{"compound": "Bi₂O₃", "space_group": "R3̄c, no. 167", "system": "(0001) facet, thickness t = 9.2 Å", "method": "r²SCAN", "remark": "doubtful: it includes the strain energy of another functional's geometry", "surface energy [J/m2]": 0.34}
{"compound": "rhombohedral K2Sn2O3", "space_group": "R-3m", "method": "LDA", "highest zone-centre vibration of the computed cell [cm⁻¹]": 725.9}
{"compound": "bcc Ta", "system": "(110) facet, thickness t = 4.6 Å", "method": "WC", "theoretical band gap [eV]": 0.00, "measured": "bulk Ta (Im-3m): band gap 0 eV (a metal, no gap)"}
{"compound": "Ru2Br3I3", "space_group": "Amm2", "system": "Se substituting for I (site 2 of 2), 1 in 12", "method": "rev-vdW-DF2", "remark": "doubtful: it includes the strain energy of another functional's geometry", "substitution energy [eV]": 0.43}
{"compound": "Ca", "system": "(110) film, approximately 10 Å thick, with Ba on the outermost Ca sites", "method": "PW91", "work function [eV]": 2.36}
{"compound": "CdTe₃Zn₂", "space_group": "I4̄m2, no. 119", "system": "(100) facet, thickness t = 4.4 Å", "method": "GGA-PBEsol", "ionization potential [eV]": 5.29}
{"compound": "HfKLiN₂", "space_group": "P4̄m2, no. 115", "method": "GW (G₀W₀@PBEsol)", "theoretical band gap [eV]": 2.59}
{"compound": "PtAg3Cu4", "space_group": "R3m", "system": "(11-20) surface, 4.1 Å film", "method": "GGA-PBEsol", "mean distance to the nearest neighbour [Å]": 2.536, "distance between the film's outermost nuclei [Å]": 2.911, "shortest distance between two atoms [Å]": 2.319}
{"compound": "CuSe2", "space_group": "Pnnm", "system": "(010) surface, 9.3 Å film", "method": "r2SCAN+rVV10", "work function [eV]": 5.33}
{"compound": "NiScSi", "space_group": "Pnma, no. 62", "system": "(010) facet, thickness t = 4.0 Å", "method": "GGA-PBE", "work function [eV]": 3.84}
{"compound": "D019 Ti3In", "space_group": "P63/mmc", "system": "Ag substituting for In, 1 in 6", "method": "GGA-PBEsol", "lattice constant a [Å]": 5.805, "lattice constant c [Å]": 4.741, "mean distance from the doped site to its 12 nearest neighbours [Å]": 2.898, "change in volume per atom [%]": -0.815}
{"compound": "rock-salt SrTe", "space_group": "Fm-3m", "system": "(110) surface, 9.5 Å film", "method": "HSE06+D3(BJ)", "theoretical smallest direct gap [eV]": 2.514, "measured": "bulk SrTe (Fm-3m): smallest direct gap 3.6 eV (optical spectroscopy)"}
{"compound": "InBP2", "space_group": "R3m", "method": "GGA-PBE", "lowest optical phonon at the zone centre (negative if imaginary) [cm⁻¹]": 89.55}
{"compound": "B1 NY", "system": "(001) facet, thickness t = 4.9 Å", "method": "WC", "electron affinity [eV]": 2.16}
{"compound": "AgMg₂", "system": "(001) film, approximately 10 Å thick, with Li on the outermost Mg sites", "method": "GGA-PBEsol", "work function [eV]": 2.72}
{"compound": "In2Ga3AlP6", "space_group": "C2", "method": "GGA-PBE", "hole mass (harmonic mean over directions) [m_e]": 0.204}
{"compound": "CrAlO2Cl2", "space_group": "Pmm2", "method": "r2SCAN+rVV10", "largest spin moment on one atom [μB]": 2.895}
{"compound": "Bi₂GeSb₂SnTe₈", "space_group": "C2/m, no. 12", "method": "GGA-PBEsol", "volume [Å³/atom]": 30.5}
{"compound": "Al2SeS", "space_group": "R3m", "system": "sheet, 4 layers", "method": "HSE06@PBE", "remark": "doubtful", "electron affinity [eV]": 3.80}
{"compound": "Ga₂LuO₆Sc", "space_group": "Cm, no. 8", "method": "r²SCAN", "remark": "doubtful", "hole mass (harmonic mean over directions) [m_e]": 1.633}
{"compound": "CaCuPt₄", "space_group": "Cmmm, no. 65", "method": "GGA-PBEsol", "formation energy [eV/atom]": -0.45}
{"compound": "Al₄MgO₈Zn", "space_group": "F4̄3m, no. 216", "method": "GGA-PBEsol", "energy of mixing from ZnAl2O4 and MgAl2O4 in the Fd-3m structure [meV/atom]": -1.715}
{"compound": "CoGe₂Mn", "space_group": "P6/mmm, no. 191", "method": "LDA", "density of states within about 0.4 eV of the Fermi level [states/eV per atom]": 0.726, "spin polarisation near the Fermi level [%]": 16.89, "largest spin moment on one atom [μB]": 1.492}
{"compound": "GeRu", "space_group": "Pm3̄m, no. 221", "method": "GGA-PBEsol", "remark": "doubtful: it includes the strain energy of another functional's geometry", "formation energy [eV/atom]": -0.28}